DFT results

Compound	Symmetry	System	Theory	Remark	Volume per atom [Å3/atom]	expt.
MgMnSe₂	P4̄m2, tetragonal	-	r²SCAN	-	25.6	-
Al₂HfCN₂	I4/mmm, tetragonal	-	SevenNet-l3i5 (machine-learned potential)	-	10.2	-
In₂AlN₃	Cmc2₁, orthorhombic	at 5 GPa	GGA-PBE	-	13.5	-
In₂GaAlN₄	Fmm2, orthorhombic	-	GGA-PBE	-	13.4	-
Au₃In₃N₂Bi₂	P4mm, tetragonal	-	GGA-PBEsol	-	20.7	-
L10-ordered MnGa	-	at 9 GPa	LDA	-	11.8	-
Hf₃Zr₃SiC₂N₃	Cm, monoclinic	-0.8% biaxial strain in the (001) plane	PET-OMat-S (machine-learned potential)	-	13.3	-
Na8Ag6Ni2O9	P-3	-	PBE+U	-	14.5	-
AuAlTeSe	P4/nmm	-	rev-vdW-DF2	-	23.4	-
BST 50/50	Fm3̄m, cubic	-	GGA-PBE	-	12.6	-
fcc gold	-	+0.8% biaxial strain in the (001) plane	LDA	-	16.9	unstrained Au (Fm-3m): volume = 16.96 Å³/atom (diffraction)
Au₃Cu₄	Imm2, orthorhombic	-	PET-OMAD-S (machine-learned potential)	-	13.9	-
LaIn₃	Pm3̄m, cubic	-	PET-OMAD-S (machine-learned potential)	-	26.0	-
Cd2AsCl	P3m1	+1.2% biaxial strain in the (0001) plane	GGA-PBE	-	31.1	-
MgSn₂O₃	P3m1, trigonal	-	PET-OMat-S (machine-learned potential)	doubtful: it relaxed to a cell whose proportions differ from the given one's by over 8%	18.3	-
Ge₃Si₃N₈	P6̄, hexagonal	+2% uniaxial strain along [0001]	PET-OMat-S (machine-learned potential)	-	11.8	-
RuMnO₄	Pmmm, orthorhombic	-2% biaxial strain in the (001) plane	GGA-PBEsol	-	9.5	-
FePt₂Ni	P4/mmm, tetragonal	-	MACE-MPA-0 (machine-learned potential)	-	13.8	-
PtAl7	R-3m	-	PET-OMat-S (machine-learned potential)	-	16.2	-
lithium metaborate	I4̄2d, tetragonal	-	PET-OMAD-S (machine-learned potential)	-	7.2	LiBO2 (P21/c): volume = 9.26 Å³/atom (diffraction)
CuCo2BiO4	C2/m	at 10 GPa	r²SCAN	-	10.7	-
CuGaBTe₄	I4̄, tetragonal	-3% uniaxial strain along [001]	PET-OMAD-S (machine-learned potential)	-	24.8	-
NbAl₂	I4/mmm, tetragonal	-	GGA-PBE	-	16.5	-
VTaO₄	Cmmm, orthorhombic	+2.4% uniaxial strain along [001]	PET-OMat-S (machine-learned potential)	-	11.6	-